Computed values

Formula	Space group	Case	Theory	Volume [Å³ per atom]	experimental value
Cu2CdSiSe4	I-4, No. 82	-	PBE+D3(BJ)	22	-
tetragonal Ruddlesden-Popper Sr3Hf2O7	I4/mmm, No. 139	-	PET-OMat-S (machine-learned potential)	15	-
TaMoCo6	P4/mmm	at 10 GPa	EAM (force field)	12	-
t-Te	-	-	r2SCAN+D4	35	volume 33.77 Å³/atom (diffraction)